| Formula | Symmetry | Case | Theory | Volume [Å³ per atom] | observed |
|---|---|---|---|---|---|
| trigonal Ga3PAsSb | P3m1, no. 156 | P3m1-type order, 17% pairs of dissimilar atoms | GGA-PBEsol | 23.7 | - |
| orthorhombic In2Te3 | Fmm2, no. 42 | - | rev-vdW-DF2 | 31.7 | In2Te3 (F-43m): volume 35.18 Å³/atom (diffraction) |
| BaHTeI | P63mc | - | HSE | 38.8 | - |
| tetragonal Pd4Al | I4/m, no. 87 | - | r²SCAN | 14.7 | - |
| orthorhombic Ge3SeTe2 | Pmmn, no. 59 | ε_[100] = +1.2%, uniaxial | GGA-PBEsol | 24.6 | - |
| Hf2VS4Se2 | P3m1 | - | rev-vdW-DF2 | 21.9 | - |
| cubic RuIr3 | Pm-3m, no. 221 | - | WC | 14.0 | - |
| PuSi | Pnma | - | r²SCAN | 22.1 | volume 21.85 Å³/atom (diffraction) |